Benchmark for Ni2VGa (Fm-3m)

Lattice constant a
- calculated, vdW-DF3-opt2: 5.762 Å
- calculated, BEEF-vdW: 5.83 Å
- calculated, vdW-DF2: 5.939 Å
- calculated, rev-vdW-DF2: 5.768 Å
- calculated, DFT-LDA: 5.663 Å
- calculated, HSE06 hybrid DFT: 5.83 Å
- calculated, HSEsol: 5.704 Å
- calculated, PBE0: 5.743 Å
- calculated, r2SCAN+D4: 5.724 Å
- calculated, optB88-vdW: 5.794 Å
- calculated, DFT (PBE): 5.804 Å
- calculated, r2SCAN meta-GGA: 5.741 Å
- calculated, DFT (PBEsol): 5.724 Å
- calculated, optB86b-vdW: 5.762 Å
- measured: 5.806 Å (diffraction)

Volume
- calculated, PET-OMATPES (a learned potential that was trained on r2SCAN), at its own relaxed structure and not DFT's: 11.85 Å³/atom
- calculated, BLYP: 12.76 Å³/atom
- calculated, PET-OMat (a learned potential that was trained on PBE), at its own relaxed structure and not DFT's: 12.14 Å³/atom
- calculated, r2SCAN meta-GGA: 11.83 Å³/atom
- calculated, rev-vdW-DF2: 12 Å³/atom
- calculated, revPBE: 12.44 Å³/atom
- calculated, HSE06 hybrid DFT: 11.82 Å³/atom
- calculated, DFT (PBEsol): 11.72 Å³/atom
- calculated, revTPSS: 11.71 Å³/atom
- calculated, r2SCAN+D4: 11.72 Å³/atom
- calculated, DFT (PBE): 12.22 Å³/atom
- calculated, DFT-LDA: 11.35 Å³/atom
- calculated, MACE-MPA-0 (a learned potential that was trained on PBE), at its own relaxed structure and not DFT's: 12.23 Å³/atom
- calculated, r2SCAN0: 12.58 Å³/atom
- measured: 12.23 Å³/atom (diffraction)